Zn2PtRhTi2 (P-6m2, no. 187); PET-OMat-S (machine-learned potential); lowest zone-center optical phonon frequency (negative if imaginary) 14.12 1/cm
Co2PtNi (I4/mmm); HSE; net magnetization 1.36 μB/atom
Sr3Sc2O5S (P4/mmm); GGA-PBEsol; VRH shear modulus G 27.48 GPa; Young's modulus (Voigt–Reuss–Hill average) 74.95 GPa; C11 179.9 GPa; C12 103.0 GPa; C13 50.69 GPa
Au2BaSi2 (I4/mmm, no. 139); vdW-DF-cx (remark: without LO-TO splitting); ω_max(Γ) 319 1/cm
AlIrMnTa (F-43m, no. 216); r²SCAN; cell length a 6.078 angstrom; D_calc 13.46 g/cm^3; mean nearest-neighbour distance 2.632 angstrom; mean Al–neighbor distance (8 nearest neighbors) 2.632 angstrom
Be2Cl3I (Cm); PET-MAD-S 1.6+D3(BJ) (machine-learned potential); lowest zone-center optical phonon frequency (negative if imaginary) 54.55 1/cm
WNiO4 (P2/c, no. 13), -1% biaxial strain in the (001) plane; HSE (remark: not the ground state); average volume per atom 10.6 Å³ per atom [measured: unstrained WNiO4 (P2/c): volume 10.65 Å³/atom (diffraction)]
ZnZr (P4/mmm, no. 123); BEEF-vdW; N(E) within ~0.2 eV of EF 0.319 states/eV per atom; (ρλ)_c 51.95 10⁻¹⁶ Ω m²
HgMgS2 (R-3m, no. 166); HSE (remark: doubtful); electron band mass 0.42 m0
Al2MoTi3C2 (P3m1, no. 156); OFR2; formation energy -0.70 eV per atom
InKCl3 (R3, no. 146), -0.5% biaxial strain in the (0001) plane; AK13; mean high-frequency relative permittivity 2.729; orientationally averaged refractive index in the long-wavelength limit 1.652
Al3TlP4 (P3m1, no. 156); HSE; θD from elastic constants 397.5 K
Mo3SnS7Te (P3m1), -0.5% uniaxial strain along [1-100]; rVV10 (remark: without LO-TO splitting); ω_max(Γ) 416 1/cm
AlIn2YN4 (Cmmm, no. 65); GGA-PBEsol; lowest zone-center optical phonon frequency (negative if imaginary) 91.78 1/cm
KNa4I5 (Immm, no. 71); GGA-PBEsol; lowest zone-center optical phonon frequency (negative if imaginary) 31.37 1/cm; mean high-frequency relative permittivity 3.358; orientationally averaged refractive index in the long-wavelength limit 1.833
Ni2BaP2 (I4/mmm, no. 139); CHGNet 0.3.0 (machine-learned potential) (remark: without LO-TO splitting); ω_max(Γ) 267 1/cm
AlGaNi2 (P4/mmm, no. 123); RPA@r²SCAN; total-energy difference E − E_Fm-3m -21.73 meV/atom
Nb2Ta2GeSi (P4mm, no. 99); vdW-DF3-opt1; N(E) within ~0.2 eV of EF 0.509 states/eV per atom
HgAg2GeSe3Te (Cm, no. 8); DFT-LDA; B0 52 GPa
Ti6SeO5 (P-62m, no. 189), -2% biaxial strain in the (10-10) plane; r²SCAN; perpendicular strain ε⊥ along the (10-10) normal 1.435 %
MoCs2O2S2 (C2/c, no. 15); GGA-PBEsol; static dielectric constant ε0 6.5
NiNb2 (I4/mcm, no. 140); HSE; B0 209 GPa
AgC2N3 (Pnma); r²SCAN; maximum first-shell bond length around carbon 1.287 angstrom
Cd2Sn2SSe3 (R3m, no. 160), on the lattice of Sn2Ge2SSe3; GGA-PBEsol (remark: doubtful: it relaxed to a cell whose proportions differ from the given one's by over 8%; without LO-TO splitting); ω_max(Γ) 209 1/cm
GaAl2In3Sb6 (P31m, no. 157); HSE; directional harmonic mean hole mass ⟨1/mh*⟩⁻¹ 0.129 m0
PbMg2S3 (P-3m1, no. 164), +1% biaxial strain in the (0001) plane; WC; theoretical energy gap 1.25 eV
In4PAsSb2 (Amm2, no. 38); GGA-PBEsol; formation energy -0.10 eV per atom
MoRbTeO6 (P312, no. 149); OFR2; N(E) within ~0.2 eV of EF 0.195 states/eV per atom
Au3Nb3Ti3Mn2Zr (Cmm2, no. 35); PET-OMat-S (machine-learned potential); S-wave velocity of the polycrystalline material 2.009 km/s; θD from elastic constants 261.0 K
PdAuSb (P213, no. 198); sX-LDA; theoretical energy gap 0.00 eV
ZnCdMg2Te4 (P-4m2, no. 115), +2% biaxial strain in the (110) plane; r²SCAN (remark: without LO-TO splitting); ω_max(Γ) 289 1/cm
BaSrAu2 (P4/mmm); LAK (remark: doubtful); Fermi velocity averaged over the Fermi surface 4.472 10⁵ m/s